Simulation summary

TaRh2Zn (I4/mmm) / r2SCAN meta-GGA / cell volume per atom 14.5 A^3/atom
ordered Hg0.25Zn0.75Te (Amm2) / HSE06 hybrid DFT / cell volume per atom 30.5 A^3/atom
Na3ScO3 (Pm-3m) / r2SCAN meta-GGA / cell volume per atom 12.7 A^3/atom
LiCaAs (P-6m2) / DFT (PBEsol) / cell volume per atom 21.0 A^3/atom
TaSn3S4Se4 (P3m1) / rVV10 / cell volume per atom 23.9 A^3/atom
YNiHgSn2 (I-4m2) / HSE06 hybrid DFT / cell volume per atom 22.3 A^3/atom
Ti2TaW3 (Cmmm) / PET-OMAD-S (machine-learned potential) / cell volume per atom 15.9 A^3/atom
hcp Sr (P63/mmc) / vdW-DF2 / cell volume per atom 54.8 A^3/atom [experiment: Sr (Fm-3m): volume 56.32 Å³/atom (diffraction)]